compound & symmetry & case & theory & remark & result & experiment \\
\hline
Ti3SiO8 & C2/m & on the lattice of Sn3SiO8 & DFT (PBE) & - & harmonic mean of the directional hole effective masses 2.145 m_e & - \\
PtAgRu3 & R3m & - & PET-OMAD-S (machine-learned potential) & - & GH 104.2 GPa; Young's modulus (Voigt–Reuss–Hill average) 273.0 GPa; second-order elastic constant C11 443.5 GPa; second-order elastic constant C12 195.4 GPa; second-order elastic constant C13 126.2 GPa; second-order elastic constant C33 392.6 GPa & - \\
TiAs & P63/mmc & - & DFT (PBEsol) & - & cell volume per atom 16.8 Å3/atom & - \\
NiSi2 & Fm-3m & at 12 GPa & DFT (PBE) & - & lattice parameter along the a axis 5.318 Å; density 5.073 g/cm3; average nearest-neighbour interatomic distance 2.303 Å; minimum first-shell coordination distance d_min of Ni 2.303 Å; distance from nickel to the furthest atom in its first coordination sphere 2.303 Å; change in cell volume -6.732 % & NiSi2 (C1 (CaF2 type), Fm-3m) at ambient pressure: a = 5.41 Å; NiSi2 (Fm-3m) at ambient pressure: density = 4.828 g/cm³ (X-ray) \\
SnO & Pmn21 & - & DFT-LDA & doubtful: it includes the strain energy of another functional's geometry & E_form -1.42 eV per atom & SnO (tetragonal, P4/nmm): formation enthalpy = -286 kJ/mol \\
Li3In2 & R-3m & - & vdW-DF-C09 & - & E_form -0.32 eV per atom & formation enthalpy = -130.5 kJ/mol (298 K, solution calorimetry in liquid tin) \\
Hg2ZnTe3 & C2 & +2% biaxial strain in the (001) plane & GLLB-SC & - & harmonic mean of the directional hole effective masses 0.487 m_e & - \\
Hf3Si3N8 & R3 & - & PET-OMAD-S (machine-learned potential) & without LO-TO splitting & highest Γ-point phonon frequency 906 cm⁻¹ & - \\
Li2PbHfSe4 & Pmm2 & at 2 GPa & DFT (PBEsol) & doubtful: the gap is so narrow that the bands may be inverted & harmonic mean of the directional hole effective masses 0.360 m_e & - \\
BaTiO3 & R-3 & - & DFT (PBE) & - & calculated bandgap 3.52 eV & BaTiO3 (P4mm): band gap = 3.3 eV (n-type) \\
cubic HfO2 & - & - & HSE06@PBE & - & calculated bandgap 5.64 eV & HfO2 (monoclinic, P21/c): band gap = 5.7 eV \\
Sn6SSe5 & C2/m & - & PET-OMat-S (machine-learned potential) & - & cell volume per atom 27.3 Å3/atom & - \\
CrTe2 & - & sheet, +1.6% uniaxial strain along a shortest lattice vector, other dimensions held & r2SCAN meta-GGA & - & net magnetization 0.83 μB per atom & - \\
ScInGeO & R-3m & - & DFT (PBEsol) & - & calculated bandgap 0.00 eV & - \\
RuIrCo & Imm2 & - & DFT (PBEsol) & - & net magnetization 0.27 μB per atom & - \\
rutile GeO2 & - & -1.5% biaxial strain in the (001) plane & DFT (PBE) & - & static εr 14.2 & unstrained GeO2 (P42/mnm): static permittivity = 14.5 (single crystal, in the basal plane, infrared reflectance) \\